Computed values

1. L12 PtCu3, cell parameters taken from PtNi3: PBE (remark: doubtful) Fermi-surface average of v_F 5.127 10⁵ m/s
2. boron nitride (BN) (Fmm2), (010) biaxial strain, ε = -0.75%: GFN1-xTB (tight binding) elastic strain energy 3.573 meV atom⁻¹, average in-plane stress (tensile positive) -8.377 GPa
3. SnGe3Se3Te (Pm): LDA (VWN) calculated energy gap 0.3 eV
4. TiTaO4 (P-4m2), on the lattice of YTaO4: PBE density of states N(E) averaged over approximately E_F ± 0.2 eV 0.617 states/eV per atom, spin polarization P close to the Fermi level 87.75 %, maximum site-projected spin moment 0.687 μB
5. GeSi13 (R3m): Tersoff (force field) Hill shear modulus 52.38 GPa, aggregate Young's modulus Y (VRH) 133.0 GPa, elastic tensor component C11 176.9 GPa, elastic tensor component C12 61.54 GPa, elastic tensor component C13 49.99 GPa, elastic tensor component C33 187.8 GPa
6. AlB2-type MgB2 (P6/mmm), at 9 GPa: PW91 bulk resistivity × MFP, basal plane 8.305 10⁻¹⁶ Ω m², ρ × λ parallel to the c axis 9.821 10⁻¹⁶ Ω m²
7. ScIn2AlO6 (R3), +2% uniaxial strain along [0001]: PBE cell volume per atom 12 Å³ per atom
8. ZrSnSe4, two-dimensional crystal, uniaxial strain ε_xx = -1%, x ∥ shortest lattice vector: PBEsol in-plane transverse strain 0.416 %
9. cubic strontium titanate, uniaxially strained by -1.5% along [001]: PBEsol lowest optical phonon frequency at Γ (imaginary shown as negative) -102.9 1/cm, average high-frequency dielectric constant 6.342; vs experiment: unstrained SrTiO3 (perovskite, Pm-3m): electronic permittivity = 5.2
10. FeGaAlO4 (Imma): r2SCAN maximum site-projected spin moment 3.600 μB
11. V4FeS8 (F-43m): HSE06 calculated energy gap 0.0 eV
12. ordered Ga1.5Al0.5O3 (R3): HSE06@PBE calculated direct band gap 4.803 eV; vs experiment: Ga1.5Al0.5O3 (alloy, monoclinic beta, C2/m): band gap = 5.15 eV (film, XPS energy loss onset)